DFT results

DFT-LDA run on PS (C2/m) finished: calculated smallest direct gap = 0.843 eV
DFT (r2SCAN) run on cubic Hf4BC3 (Pm-3m, cubic), +0.8% [111] uniaxial strain finished: volume = 12.8 Å³/atom
DFT (r2SCAN) run on orthorhombic GaFe3N (Cmcm, orthorhombic) (remark: doubtful) finished: energy of formation = -0.02 eV/atom
SCAN run on monoclinic molybdenum ditelluride (C2/m, monoclinic) (remark: doubtful: it includes the strain energy of another functional's geometry) finished: energy of formation = -0.26 eV/atom; vs lab value: MoTe2 (P21/m): formation enthalpy = -84 kJ/mol (powder, 298.15 K, quoted from O'Hare and Hope)